DFT results

Q: What does r²SCAN+rVV10 give for the (100) surface of MgIn2Te4 (space group I-4) (remark: about 0.4 eV less on a face of like energy)?
A: The EA (semi-local DFT) is 4.36 eV and the ionisation potential from a semi-local functional is 6.03 eV.

Q: What does DFT-HSE06 give for SrGaP (space group Cmcm)?
A: The cell volume per atom is 25 Å3/atom.

Q: What does the study of a defect (r²SCAN, against HSE06's band edges, with one trapped carrier's self-interaction removed) give for antimony at the silicon position in sinoite (disilicon dinitride oxide)?
A: The energy of formation of the defect with the Fermi energy at the gap centre, in the growth limit that favours it is 4.92 eV.

Task: estimate the DFT-PBEsol result for Ta$_2$AlC MAX phase (space group P6$_3$/mmc).
Answer: cell volume per atom 14 Å3/atom

Task: estimate the r²SCAN+rVV10 result for GaSiSe3 (space group R-3).
Answer: ρ 4.85 g/cm^3, energy above the convex hull of competing phases 55 meV/atom and cohesive energy of the solid 3.71 eV/atom

Task: estimate the DFT-HSE06 result for Zn3Al2Te6 (space group C2).
Answer: calculated band gap 2.3 eV

Task: estimate the DFT-r2SCAN result for half-Heusler MnNiAs.
Answer: maximum atomic magnetic moment μ$_{max}$ 3.74 μ_B, J$_s$ 1.06 T, absolute DOS spin polarization at E$_F$ 81 % and ferromagnetic stabilization energy relative to the lowest competing magnetic order 189 meV per magnetic atom

Q: What does DFT-r2SCAN give for the (10-11) surface of Ta6Ni7 (space group R-3m)?
A: The surface energy σ is 2.8 J/m2.

Task: estimate the DFT-r2SCAN result for Zr$_2$InN (space group R$\bar{3}$m).
Answer: cell volume per atom 17 Å3/atom

Task: estimate the DFT-r2SCAN result for a TiIrZn(11$\bar{2}$1) slab (space group P6$_3$/mmc).
Answer: surface energy σ 1.8 J/m2

Task: estimate the DFT-r2SCAN result for a MoCr$_7$(21$\bar{3}$1) slab (space group R$\bar{3}$m) (spin-restricted).
Answer: surface energy σ 3.6 J/m2

Q: What does DFT-r2SCAN give for Zr$_3$CuN (space group Cmcm)?
A: The lowest energy change on exchanging the positions of two dissimilar atoms is 3.57 eV.

Task: estimate the DFT-r2SCAN result for Pd$_2$CuAl$_4$ (space group P4/mmm).
Answer: B$_0$ 138 GPa

Task: estimate the DFT-r2SCAN result for the neutral nitrogen vacancy in Ba$_4$TiN$_4$ (space group P$\bar{1}$) (nitrogen-rich environment).
Answer: formation energy 2.5 eV

Q: What does DFT-r2SCAN give for gamma-brass Au$_5$Zn$_8$?
A: The formation enthalpy is -0.2 eV/atom.

Task: estimate the QSGW result for Y$_3$InO$_6$ (space group R$\bar{3}$).
Answer: calculated band gap 7.1 eV
Measurements on Y1.5In0.5O3 (alloy, Ia-3) find a band gap of 4.7 eV (film, UV-vis transmission).

Q: What does r²SCAN+D4 give for the neutral selenium vacancy in HgGa$_2$Se$_2$ (space group R$\bar{3}$m)?
A: The net magnetic moment of the vacancy supercell relative to the pristine supercell is 0.00 μ_B.

Q: What does r²SCAN+U+rVV10 give for Sr$_2$V$_3$O$_9$ (space group Cc)?
A: The formation enthalpy is -2.8 eV/atom.

Q: What does DFT-r2SCAN give for a Ho$_2$Rh$_3$Si$_5$(0 2 1) slab (space group Ibam)?
A: The surface energy σ is 1.7 J/m2.

Task: estimate the r²SCAN+rVV10 result for ScTaB$_4$ (space group Immm).
Answer: ρ 7.99 g/cm^3, energy above the convex hull of competing phases -23 meV/atom, cohesive energy of the solid 7.23 eV/atom and N(E$_F$) 0.11 per eV per atom

Q: What does r²SCAN+rVV10 give for MgCl$_4$ (space group R$\bar{3}$m)?
A: The formation enthalpy is -1.4 eV/atom.

Task: estimate the DFT-r2SCAN result for CrIr$_2$Zn (space group P4/mmm).
Answer: ρ 15.33 g/cm^3, energy above the convex hull of competing phases 20 meV/atom, cohesive energy of the solid 5.06 eV/atom and N(E$_F$) 0.58 per eV per atom

Task: estimate the DFT-r2SCAN result for Hf$_3$FeCo$_8$ (space group R3m).
Answer: modulus of elasticity in shear 78 GPa and modulus of elasticity in tension 205 GPa

Q: What does r²SCAN+rVV10 give for a La$_3$BiO$_2$(1 0 1) slab (space group I4/mmm)?
A: The surface energy σ is 0.9 J/m2.

Task: estimate the DFT-r2SCAN result for ZnGa$_2$SiP$_4$ (space group I$\bar{4}$2m).
Answer: formation enthalpy -0.5 eV/atom

Q: What does DFT-r2SCAN give for MoSi2-type Hf$_2$Cu?
A: The formation enthalpy is -0.2 eV/atom.

Q: What does r²SCAN+rVV10 give for a Cu$_{16}$Hg$_8$AuSi$_7$Te$_{24}$S$_8$(1 0 $\bar{1}$) slab (space group P1)?
A: The surface energy σ is 0.5 J/m2.

Task: estimate the PBEsol ΔSCF, scaled to measurement result for Ca$_4$ZnO$_5$ (space group R$\bar{3}$m).
Answer: predicted lowest Ce³⁺ 4f → 5d excitation energy 2.38 eV

Task: estimate the r²SCANh result for YBi$_{17}$In$_6$O$_{36}$ (space group P1).
Answer: net magnetic moment μ 0.0 μB/atom

Task: estimate the r²SCAN+U result for BaTb$_2$NiO$_5$ (space group Immm).
Answer: modulus of elasticity in shear 76 GPa and modulus of elasticity in tension 193 GPa

Task: estimate the DFT-r2SCAN result for MnNi$_6$As (space group P4/mmm).
Answer: elongation of the equilibrium crystal habit 1.08, flatness of the Wulff polyhedron 1, relative area of the most exposed facet family in the Wulff construction 51 %, area-weighted mean surface energy from the Wulff construction 1.85 J/m2, E$_f$ of a 5 nm nanoparticle 0.001 eV/atom and sphericity of the equilibrium crystal shape 0.94

Q: What does DFT-r2SCAN give for Ru$_2$SiB$_2$ (space group I4/mmm)?
A: The formation enthalpy is -0.5 eV/atom.